Crystal, Symmetry, lab value, Method, Bulk elastic modulus [GPa]
Mg3Zn2Sn, #123, -, HSE06, 48
Ba2SrTl2AsP3, Cm, -, SevenNet-0 (machine-learned potential), 33
LaYPd4Al2, #187, -, PET-OMat-S (machine-learned potential), 92
MgPb2SnTe4, #12, -, PET-OMat-S (machine-learned potential), 41
Zr3S5Te, #156, -, rVV10, 36
GdOH, #129, -, PBEsol, 141
PtCuAl, #40, -, PBEsol, 186
MgTaAu2, I4/mmm, -, PBEsol, 158
BaLu2O4, Fd-3m, -, HSE06, 118
CaPdAu6, #139, -, PET-MAD-S 1.6 (machine-learned potential), 110
AgZnGaSe3, #8, -, PBEsol, 61
IrPtAl2, #65, -, MACE-MPA-0 (machine-learned potential), 248
Sc2TaZn6, #191, -, PBEsol, 110
Hg3Se2Te, #156, -, optPBE-vdW, 38
In4AlP4Sb, #160, -, PBEsol, 62
Ti2TaAl5, Pmmm, -, PBEsol, 126
NaLiAgAs, F-43m, -, PET-MAD-S 1.6 (machine-learned potential), 46
BaCo2B2, #139, -, MACE-MPA-0 (machine-learned potential), 77
In6As5Sb, #115, -, PBEsol, 53
PdPt7In4, #2, -, PBEsol, 196
AsOBr, #129, -, SevenNet-0+D3(BJ) (machine-learned potential), 42
SiO2, Pna21, "SiO2 (rutile type, P42/mnm): bulk modulus 306 GPa (single crystal, Brillouin scattering)", PET-OMAD-S (machine-learned potential), 16
Li4HF3, #221, -, PBEsol, 62
CsGeSe3, #2, -, PBEsol, 14